DFT results

r2SCAN+D3(BJ)-ATM predicts that orthorhombic AuPtRuV [Pmmm, no. 47] (remark: doubtful) has a heat of formation of -0.14 eV atom⁻¹.
r2SCAN+D3(BJ)-ATM predicts that monoclinic NbTaSc₂O₈ [C2, no. 5] has a one-third of the trace of the high-frequency dielectric tensor of 5.022 and a zero-frequency electronic refractive index (directional average) of 2.241.
non-SCC DFTB (tight binding) gives alpha-cristobalite SiO₂ (+1% biaxial strain in the (001) plane) a volume per atom of 13.9 Å^3/atom. In experiments on unstrained SiO2 (P41212), the volume is 14.36 Å³/atom (301 K, diffraction).
TASK gives rhombohedral TiSrO₃ [R3̄, no. 148] (-1.5% biaxial strain in the (10-10) plane) a theoretical lowest direct band-gap energy E_dir of 4.591 eV. Experimentally, unstrained TiSrO3 (cubic perovskite) has a smallest direct gap of 3.75 eV (Γ-Γ).
AM05 gives monoclinic La₂Sc [C2/c, no. 15] a theoretical E_gap of 0.00 eV.
GGA-PBEsol predicts that orthorhombic Zn₅S₂Se₃ [Imm2, no. 44] has a theoretical lowest direct band-gap energy E_dir of 1.470 eV. Experiment gives ZnS0.4Se0.6 (alloy, F-43m) a band gap of 2.83 eV (film, optical transmittance).
r2SCAN+D3(BJ) gives TiSnS2Se2 [P1] a volume per atom of 23.0 Å^3/atom.
BEEF-vdW predicts that Sr2AlNbO6 [I4/m] (remark: doubtful) has a heat of formation of -3.09 eV atom⁻¹.
GGA-PBEsol gives rhombohedral Sc₂SbAsO₆ [R3m, no. 160] (+1.6% biaxial strain in the (10-10) plane) a strain energy per atom of 2.831 meV atom⁻¹ and an average in-plane stress (σxx + σyy)/2 (tensile > 0) of 1.940 GPa.
PET-OMat-S (machine-learned potential) gives hexagonal GaIn₂YO₆ [P6̄m2, no. 187] a C44 of 55.43 GPa, a Poisson's ratio (Voigt–Reuss–Hill average) of 0.352, a vL (polycrystal) of 5.849 km/s, a polycrystalline transverse sound velocity of 2.794 km/s and a θD from elastic constants of 392.3 K.
r²SCAN predicts that MgZrIrNi [F-43m] has a volume per atom of 15.8 Å^3/atom.
r²SCAN gives Co2CdGe2 [P-3m1] a min. optical phonon freq. at Γ (imag. as negative) of 110.7 1/cm.